{"compound": "monoclinic HgPb2MgTe4", "space_group": "No. 6", "method": "PBEsol", "mean atomic volume [Å3/atom]": 34.9}
{"compound": "rhombohedral BiGaMg2O6", "space_group": "No. 146", "method": "LDA", "calculated direct gap Eg,dir [eV]": 1.436}
{"compound": "orthorhombic indium sesquioxide", "space_group": "No. 58", "method": "PBEsol", "bulk modulus K [GPa]": 113, "expt.": "In2O3 (cubic, Ia-3): bulk modulus 194.24 GPa"}
{"compound": "orthorhombic In4Cu2SbPSe4", "space_group": "No. 21", "method": "PET-OMat-S (machine-learned potential)", "bulk modulus K [GPa]": 50}
{"compound": "L12 PtFe3", "system": "-2.4% isotropic strain within the (110) plane", "method": "LDA (VWN)", "net magnetic moment μ [μB per atom]": 2.07, "expt.": "unstrained PtFe3 (Cu3Au type, Pm-3m): saturation moment per atom 2.24 μB (0 K, ordered state)"}
{"compound": "ScNbO4", "space_group": "Pnc2", "method": "PBEsol", "me* [mₑ]": 2.25}
{"compound": "Ca4GeSe5", "space_group": "I4", "method": "PBEsol", "elastic constant C13 [GPa]": 15.40, "elastic constant C33 [GPa]": 113.7, "elastic constant C44 [GPa]": 23.64, "Poisson's ratio (Hill)": 0.233, "polycrystalline longitudinal sound velocity [km s⁻¹]": 4.741, "polycrystalline shear wave velocity [km s⁻¹]": 2.799}
{"compound": "tetragonal GaRh2CaSi", "space_group": "No. 107", "system": "at 10 GPa", "method": "OFR2", "mean atomic volume [Å3/atom]": 15.9}
{"compound": "monoclinic MnCa3C4", "space_group": "No. 12", "method": "PBEsol", "lowest zone-center optical phonon frequency (negative if imaginary) [cm⁻¹]": -33.06}
{"compound": "tetragonal Zn4MgSe5", "space_group": "No. 119", "system": "-4.5% isotropic strain within the (001) plane", "method": "r2SCAN", "static dielectric constant": 8.6}
{"compound": "orthorhombic ZnMg3O4", "space_group": "No. 47", "system": "-1.2% isotropic strain within the (001) plane", "method": "r2SCAN", "Tr(κL)/3 at room temperature [W m-1 K-1]": 24.05, "directionally averaged lattice thermal conductivity at room temperature without isotope scattering [W m-1 K-1]": 25.08}
{"compound": "hexagonal SnAuLa", "space_group": "No. 186", "system": "-2% isotropic strain within the (0001) plane", "method": "r2SCAN", "E_strained − E_unstrained [meV atom⁻¹]": 9.274, "average in-plane stress (tensile positive) [GPa]": -2.719}
{"compound": "cubic Ni3Mo", "space_group": "No. 223", "method": "rSCAN", "relative energy E_rel (reference: I4/mmm structure) [meV atom⁻¹]": 23.52}
{"compound": "tetragonal HfTiSb", "space_group": "No. 107", "method": "MACE-MPA-0 (machine-learned potential)", "G_Hill [GPa]": 68.77, "Young's modulus (Voigt–Reuss–Hill average) [GPa]": 176.1, "elastic constant C11 [GPa]": 188.9, "elastic constant C12 [GPa]": 116.4, "elastic constant C13 [GPa]": 87.60, "elastic constant C33 [GPa]": 243.2}
{"compound": "rhombohedral Al3InZn2O8", "space_group": "No. 166", "method": "PET-OMat-S (machine-learned potential)", "remark": "without LO-TO splitting", "highest Γ-point phonon frequency [cm⁻¹]": 677}
{"compound": "tetragonal stannic oxide", "space_group": "No. 137", "method": "evGW0@PBEsol", "calculated E_gap [eV]": 2.39, "expt.": "SnO2 (rutile, P42/mnm): band gap 3.8 eV (powder, UV-vis-NIR diffuse reflectance)"}
{"compound": "rhombohedral potassium niobium oxide", "space_group": "No. 160", "system": "+0.8% isotropic strain within the (11-20) plane", "method": "DD-PBE0", "calculated direct gap Eg,dir [eV]": 4.883}
{"compound": "monoclinic K2I3Br", "space_group": "No. 12", "method": "HSE06", "mean atomic volume [Å3/atom]": 52.8}
{"compound": "orthorhombic Zn2CdO3", "space_group": "No. 44", "method": "r2SCAN", "mean atomic volume [Å3/atom]": 13.1}
{"compound": "trigonal Zn2LaBaSi2", "space_group": "No. 164", "system": "+2% biaxial (0001) strain at constant perpendicular cell length", "method": "SevenNet-l3i5 (machine-learned potential)", "remark": "without LO-TO splitting", "highest Γ-point phonon frequency [cm⁻¹]": 216}
{"compound": "Li2AgAl3Te6", "space_group": "P31m", "method": "PET-OMAD-S (machine-learned potential)", "G_Hill [GPa]": 11.94, "Young's modulus (Voigt–Reuss–Hill average) [GPa]": 32.69, "highest zone-center phonon frequency of the computed cell [cm⁻¹]": 343.6, "energy of mixing ΔE_mix (reference states: AgAlTe2 and LiAlTe2, both in space group P3m1) [meV atom⁻¹]": -1.81, "Poisson's ratio (Hill)": 0.369, "polycrystalline longitudinal sound velocity [km s⁻¹]": 3.345}
{"compound": "trigonal Ca2SrO3", "space_group": "No. 164", "method": "SOGGA11", "static dielectric constant": 22.8}
{"compound": "Ga3AsN2", "space_group": "Cmc21", "method": "PBEsol", "remark": "without LO-TO splitting", "highest Γ-point phonon frequency [cm⁻¹]": 597}
{"compound": "RbCaSbCl6", "space_group": "P312", "method": "LDA", "remark": "doubtful: it relaxed to a cell whose proportions differ from the given one's by over 8%", "mean atomic volume [Å3/atom]": 30.3}